Formula  Symmetry  Case  lab value  Method  Mean atomic volume [Å^3/atom]
L21 TiCu2Al  -  -  volume = 13.66 Å³/atom (diffraction)  GGA-PBEsol  13.2
CaBe2Sb2  P-3m1, trigonal  -  -  WC  21.6
Ni3Sc2S2  R-3m, rhombohedral  -  -  r²SCAN  15.0
antifluorite Ca2Ge  -  -  Ca2Ge (P63mc): volume = 31.39 Å³/atom (diffraction)  LDA  28.7
α-Ge  -  under 0.5 GPa pressure  Ge (Fd-3m) at ambient pressure: volume = 22.63 Å³/atom (298 K, diffraction)  GFN1-xTB (tight binding)  24.2
wurtzite ZnS  P63mc  +1.6% uniaxial strain along [0001]  unstrained ZnS (P63mc): volume = 19.81 Å³/atom (diffraction)  GGA-PBEsol  19.3
ZrVC2  P4/mmm, tetragonal  -  -  GGA-PBEsol  10.8
double perovskite Ba2InNbO6  -  -  -  SevenNet-l3i5 (machine-learned potential)  14.9
D022 NbPd3  I4/mmm, tetragonal  -  volume = 14.90 Å³/atom (diffraction)  PET-OMat-S (machine-learned potential)  15.7
rock salt HfN  Fm-3m, cubic  ε_[110] = +1.6%, uniaxial  unstrained HfN (Fm-3m): volume = 11.53 Å³/atom (diffraction)  PET-OMat-S (machine-learned potential)  11.7
ZrTiC  R3m, rhombohedral  -  -  GGA-PBEsol  14.8
Zr3CN  R3m, rhombohedral  -  -  GGA-PBEsol  14.7
CdF2  P42/mnm  -  CdF2 (Fm-3m): volume = 13.03 Å³/atom (diffraction)  GGA-PBE  15.9
Ca3PCl3 perovskite  -  biaxial ε∥ = +1.5%, (001) plane  unstrained Ca3PCl3 (Pm-3m): volume = 26.22 Å³/atom (diffraction)  LDA  25.3
rock salt NaBr  -  -  volume = 26.64 Å³/atom (diffraction)  PET-OMAD-S (machine-learned potential)  26.1
hexagonal close-packed Zr  -  under 2 GPa pressure  Zr (P63/mmc) at ambient pressure: volume = 23.28 Å³/atom (diffraction)  r²SCAN  23.0
TaGe  P63/mmc, hexagonal  -  -  LDA  21.0
zinc blende GaSb  -  biaxial ε∥ = -1%, (001) plane  -  r²SCAN  28.5
Li3Sb  Fm-3m  +1% uniaxial strain along [111]  unstrained Li3Sb (Fm-3m): volume = 17.64 Å³/atom (diffraction)  r²SCAN  17.6
zinc blende BP  -  biaxial ε∥ = -0.75%, (110) plane  unstrained BP (F-43m): volume = 11.68 Å³/atom (diffraction)  GGA-PBE  11.6
hcp Ag  -  -  volume = 17.81 Å³/atom (diffraction)  PET-MAD-S 1.6 (machine-learned potential)  17.5
ordered AlSb0.75As0.25  R3m, rhombohedral  -  -  GGA-PBE  28.6
AlB2-type HfB2  P6/mmm  -  volume = 9.90 Å³/atom (diffraction)  GGA-PBEsol  9.7
wurtzite ZnO  P63mc  -  volume = 11.90 Å³/atom (293 K, diffraction)  GGA-PBE  12.4
BeCu  R-3m, rhombohedral  -  BeCu (Pm-3m): volume = 9.82 Å³/atom (diffraction)  GGA-PBEsol  9.5
CdAu3  Pm-3m  -  CdAu3 (P4/mmm): volume = 17.46 Å³/atom (diffraction)  PET-OMAD-S (machine-learned potential)  17.5
zinc blende BAs  -  -  volume = 13.63 Å³/atom (diffraction)  PBE+D3(BJ)  13.6
wurtzite AlN  -  biaxial ε∥ = +1.2%, (0001) plane  unstrained AlN (P63mc): volume = 10.43 Å³/atom (diffraction)  GGA-PBEsol  10.7
sphalerite-type CdSe  -  biaxial ε∥ = +0.8%, (001) plane  unstrained CdSe (P63mc): volume = 28.05 Å³/atom (diffraction)  GGA-PBEsol  28.3
rock salt CdO  -  -  volume = 12.94 Å³/atom (diffraction)  GGA-PBEsol  13.0
Cu2IBr  P-4m2  -  -  GGA-PBE  26.1
TaW2  I4/mmm, tetragonal  -  -  PET-OMAD-S (machine-learned potential)  16.3